thorium ruthenium silicide ThRuSi<sub>2</sub> in Cmcm, orthorhombic, (0 1 0) slab
functional: RPBE
E<sub>ad</sub> of H using RPBE: -0.21 eV
CO adsorption energy (RPBE): -0.46 eV
RPBE adsorption energy of H relative to that of CO: 0.25 eV

lithium lead fluoride LiPbF<sub>3</sub> in R3m, rhombohedral
functional: HSE06 hybrid DFT
theoretical VBM–CBM gap: 5.66 eV

Al<sub>2</sub>CaGeO<sub>6</sub> in C2, monoclinic
functional: r2SCAN meta-GGA
net magnetization: 0.00 Bohr magnetons per atom

Sc4C2PI in P63/mmc
functional: r2SCAN+rVV10
mean atomic volume: 17.2 Å³ per atom

Cd<sub>2</sub>B<sub>3</sub>O<sub>6</sub> in I-43m, cubic
functional: r2SCAN meta-GGA
mean atomic volume: 10.0 Å³ per atom

FeAsO<sub>4</sub> in C222<sub>1</sub>, orthorhombic
functional: a learned potential, on a structure that the potential relaxed and DFT didn't
volume of the MLFF-optimized structure without DFT optimization: 15.59 Å³ per atom
energy of formation ΔE<sub>f</sub> from a machine-learned interatomic potential at the geometry optimized with that potential rather than DFT: -1.528 eV atom⁻¹
MLIP energy above competing phases (MLIP-relaxed structure, no DFT relaxation): 55 meV atom⁻¹
experiment: FeAsO4 (P21/c): volume 12.36 Å³/atom (diffraction), formation enthalpy -899 kJ/mol, or -1.553 eV/atom (298.15 K, calorimetry)

PtGeAs in Pbca, orthorhombic
functional: r2SCAN+rVV10
mean atomic volume: 17.8 Å³ per atom

Li2Pd in P6/mmm
functional: r2SCAN meta-GGA
heat of formation: -0.34 eV atom⁻¹

CsAsO2 in Pbcm, Ge on As's site
functional: the study of a defect (r2SCAN, against HSE06's band edges)
defect formation energy (DFE) with E<sub>F</sub> at the center of the band gap, under defect-favoring growth conditions: 1.35 eV
acceptor-related emission peak energy: 1.70 eV

Ca2Au2Pb in P4/mbm
functional: GGA-PBE
heat of formation: -0.71 eV atom⁻¹

barium magnesium germanide Ba<sub>2</sub>MgGe<sub>2</sub> in Cmcm, orthorhombic
functional: r2SCAN meta-GGA
mean atomic volume: 30.8 Å³ per atom

Si: silicon with 1 As and 1 B added, and 3 Si removed, structure e0d83f
functional: our DFT code (PBEsol)
ΔE vs. initial structure: -0.27 eV

sodium-doped SnS with a dopant concentration of 10^17.5 cm⁻³, grown at 300 °C and anion share 1
functional: our DFT code (r2SCAN)
remark: an upper limit
log10 of the compensating charge density in cm⁻³: 12

samarium osmium silicide SmOs<sub>2</sub>Si<sub>2</sub> in I4/mmm, tetragonal, interstitial hydrogen (H<sub>i</sub>)
functional: r2SCAN meta-GGA
remark: 4f moments left out
H binding energy (one added atom): -0.07 eV
relaxation volume of one H interstitial: 1.9 Å^3
net spin moment change of the simulation cell after inserting one hydrogen atom: 0.00 μB

(0 1 0) MAB phase AlMo<sub>2</sub>B<sub>2</sub> surface in Cmmm, orthorhombic, different surface termination
functional: r2SCAN+rVV10
surface energy: 2.87 J m⁻²

NiAs-type VS in P63/mmc, no spin
functional: r2SCAN+rVV10
crystallographic density D<sub>x</sub>: 5.25 g/cm³
E<sub>coh</sub>: 5.06 eV atom⁻¹
total DOS at the Fermi energy: 0.71 per eV per atom
experiment: VS (hexagonal, P63/mmc): density 4.89 g/cm³ (theoretical density)

Pt2ZrAl in Fm-3m, (110) surface
functional: r2SCAN meta-GGA
work function: 3.96 eV

SrMo2N3 in R3m
functional: r2SCAN+rVV10
net magnetization: 0.00 Bohr magnetons per atom

intermetallic Hf<sub>2</sub>Pd<sub>3</sub>Au<sub>3</sub> in P-4m2, tetragonal
functional: r2SCAN meta-GGA
mean atomic volume: 16.8 Å³ per atom

barium magnesium antimonide BaMg<sub>2</sub>Sb<sub>2</sub> in Pnma, orthorhombic
functional: r2SCAN+rVV10
theoretical VBM–CBM gap: 1.07 eV

FeRuIrP2 in P3m1
functional: r2SCAN meta-GGA
crystallographic density D<sub>x</sub>: 10.43 g/cm³
energy relative to the most stable decomposition products: 137 meV atom⁻¹
E<sub>coh</sub>: 5.39 eV atom⁻¹
total DOS at the Fermi energy: 0.29 per eV per atom

zinc sulfide ZnS<sub>2</sub> in Pa-3, cubic
functional: a fit to the RPA's screening (on r2SCAN's bands)
range-separation parameter of the model dielectric function: 1.34 Å⁻¹

Be- and Ge-doped CuGaS<sub>2</sub> (N_Be = 10^19 cm⁻³, N_Ge = 10^19.1 cm⁻³, T<sub>growth</sub> = 600 °C, anion share = 1, Cu share = 0.9)
functional: VASP (PBEsol)
log10 of the compensating charge density in cm⁻³: 17.97
chemical-potential supersaturation: -0.213 eV

Lu3Cu4Sn4 in C2/m
functional: r2SCAN meta-GGA
crystallographic density D<sub>x</sub>: 9.57 g/cm³
energy relative to the most stable decomposition products: 28 meV atom⁻¹
E<sub>coh</sub>: 4.23 eV atom⁻¹
total DOS at the Fermi energy: 0.22 per eV per atom